Computed values

Within DFT (LDA), stannous chloride [C2/m, no. 12] (-1.2% (100) biaxial strain) is found to have a V/N of 25 Å3/atom. As measured, unstrained SnCl2 (Pnma) has a volume of 26.49 Å³/atom (diffraction).
Bi1 In2 La1 S2 Te2 [P2/m, no. 10] was studied in B3PW91, where its computed VBM–CBM gap equals 1.0 eV.